## AuScCl4 (C2/c)
HSE06 hybrid DFT results
calculated electronic band gap: 3.03 eV

## fluorite-type MgF2 (Fm-3m)
HSE06 hybrid DFT results
calculated electronic band gap: 8.70 eV
expt.: MgF2 (P42/mnm): band gap 12.4 eV (reflectance)

## CsGeI3 (R3m)
evGW0 results
calculated electronic band gap: 1.38 eV
expt.: band gap 1.53 eV

## CuAu-type CuGaS2
HSE06 hybrid DFT results
calculated electronic band gap: 1.74 eV
expt.: CuGaS2 (I-42d): band gap 2.43 eV

## Li2CdSe2 (R3m)
r2SCAN meta-GGA results
calculated electronic band gap: 1.98 eV

## KIBr2Cl2 (I4cm)
G0W0 with spin-orbit coupling results
calculated electronic band gap: 3.92 eV

## YbCuSi (P6_3/mmc)
r2SCAN meta-GGA results
calculated electronic band gap: 0.00 eV

## LaNbO4 (Cmc2_1)
DD-r2SCANH with spin-orbit coupling results
calculated electronic band gap: 5.07 eV
expt.: LaNbO4 (monoclinic fergusonite, C2/c): band gap 4.35 eV (powder, UV-vis diffuse reflectance)